Computed values

Task: estimate the DFT (PBEsol) result for CoCr2 [Fd-3m] (-1.5% biaxial strain in the (111) plane).
Answer: energy relative to the unstrained cell 6.582 meV/atom and mean in-plane stress, positive in tension -6.306 GPa

Q: What does rMS-RPBEl give for SnGe4Si [Imm2] (at 1.5 GPa)?
A: The volume is 24.1 Å³/atom.

Task: estimate the r2SCAN+rVV10 result for monoclinic nickel tungsten oxide (-0.75% biaxial strain in the (010) plane) (remark: not the ground state).
Answer: largest spin moment on one atom 1.666 μB, energy relative to the unstrained cell 1.115 meV/atom and mean in-plane stress, positive in tension -2.300 GPa
In experiments on NiWO4 (P2/c), the ordered moment is 2.25 μB (for Ni, by neutron diffraction, on a single crystal).

Task: estimate the PBEsol+DMFT result for BaRh3B2 [P6/mmm] (-1% biaxial strain in the (0001) plane).
Answer: computed band gap 0.00 eV

Q: What does r2SCAN meta-GGA give for CdRb2F4 [I4/mmm]?
A: The lowest optical phonon at the zone centre (negative if imaginary) is 57.87 cm⁻¹, the mean electronic relative permittivity is 2.156, the long-wavelength refractive index (mean over directions) is 1.468 and the birefringence (extraordinary less ordinary index) is -0.002.

Task: estimate the r2SCAN+D3(BJ) result for GaPdNb [Fmm2].
Answer: volume 15.2 Å³/atom

Task: estimate the DFT (PBEsol) result for IrZrLiSi [F-43m].
Answer: bulk modulus 171 GPa

Task: estimate the WC result for InLi2Ca [Fm-3m].
Answer: density of states within about 0.2 eV of the Fermi level 0.664 states/eV per atom and mean Fermi velocity 4.026 10⁵ m/s